Q: What does r2SCAN+rVV10 give for MnCoS$_2$ in P$\bar{4}$m2?
A: The density is 3.82 g/cm³, the energy above competing phases is 24 meV/atom, the cohesive energy is 4.43 eV/atom and the states at Fermi level is 0.04 per eV per atom.

Task: estimate the r²SCAN result for YMgNi4 in F-43m (remark: the magnetic order is undecided).
Answer: largest atomic moment 0.16 μB, magnetisation 0.07 T, size of the spin polarisation at Fermi level 27 % and lead of parallel spins over the best other order 1 meV per magnetic atom

Q: What does r²SCAN give for Al2SiCN2 in R3m?
A: The volume is 10.4 Å³/atom.

Task: estimate the r²SCAN result for MoVB$_4$ in P2$_1$/m.
Answer: net moment 0.00 μB/atom

Task: estimate the HSE06 result for PtNa$_2$H$_4$ in P4/mmm.
Answer: calculated band gap 0.53 eV

Task: estimate the r2SCAN+rVV10 result for NiS$_3$ in Im$\bar{3}$.
Answer: net moment 0.00 μB/atom

Q: What does r²SCAN give for NiMnAs$_2$ in P$\bar{3}$m1?
A: The density is 7.10 g/cm³, the energy above competing phases is 24 meV/atom, the cohesive energy is 3.75 eV/atom and the states at Fermi level is 0.49 per eV per atom.

Q: What does HSE06 give for BaSiN$_2$ in I222?
A: The calculated band gap is 2.94 eV.
Measurements on BaSiN2 (Cmce) find a band gap of 4.1 eV (powder, diffuse reflectance).

Task: estimate the r²SCAN result for HfYLu$_2$N$_4$ in P4/mmm.
Answer: volume 13.1 Å³/atom

Task: estimate the PBE result for GaNiEr in Pnma.
Answer: bulk modulus 96 GPa

Task: estimate the r²SCAN result for Na7Co2O8 in Pm.
Answer: energy of formation -1.39 eV/atom

Task: estimate the optB86b-vdW result for Cs3TlTeS in Pmn21.
Answer: density 5.26 g/cm³ and energy above competing phases 23 meV/atom

Task: estimate the r²SCAN result for LiO$_2$ in R$\bar{3}$m.
Answer: volume 9.0 Å³/atom
As measured, LiO2 (Fm-3m) has a volume of 8.59 Å³/atom (diffraction).

Task: estimate the r²SCAN result for ReTa$_3$ in Fm$\bar{3}$m.
Answer: calculated band gap 0.00 eV

Q: What does r²SCAN give for Ni$_4$Mn$_2$Ba$_3$As$_6$ in Fmmm?
A: The density is 6.37 g/cm³, the energy above competing phases is 38 meV/atom, the cohesive energy is 4.02 eV/atom and the states at Fermi level is 0.45 per eV per atom.

Task: estimate the r²SCAN result for FeLaBa$_2$S$_5$ in Fmmm.
Answer: net moment 0.00 μB/atom

Task: estimate the r2SCAN+rVV10 result for Fe$_2$CoSe$_4$ in I$\bar{4}$2m.
Answer: density 5.12 g/cm³ and cohesive energy 3.95 eV/atom

Task: estimate the r²SCAN result for Co4NiRh in P21/m.
Answer: volume 11.3 Å³/atom

Task: estimate the r²SCAN result for W$_3$PbO$_9$ in Cmcm.
Answer: net moment 0.00 μB/atom

Q: What does r2SCAN+rVV10 give for CuLiO$_2$ in Fd$\bar{3}$m?
A: The energy above competing phases is 18 meV/atom.

Task: estimate the r²SCAN result for MnAc$_2$SiO$_6$ in Fm$\bar{3}$m.
Answer: largest atomic moment 4.12 μB, magnetisation 0.00 T and lead of parallel spins over the best other order -14 meV per magnetic atom

Q: What does r2SCAN+D4 give for YTeBr in Pmmn?
A: The density is 4.66 g/cm³ and the energy above competing phases is 17 meV/atom.

Q: What does r²SCAN give for thortveitite (Sc$_2$Si$_2$O$_7$) in C2/m?
A: The density is 3.39 g/cm³ and the cohesive energy is 6.83 eV/atom.
Experiment gives it a density of 3.39 g/cm³.

Q: What does r²SCAN give for Ta3Re2GeSi2 in Cmcm?
A: The density is 13.90 g/cm³, the energy above competing phases is 222 meV/atom, the cohesive energy is 6.80 eV/atom and the states at Fermi level is 0.56 per eV per atom.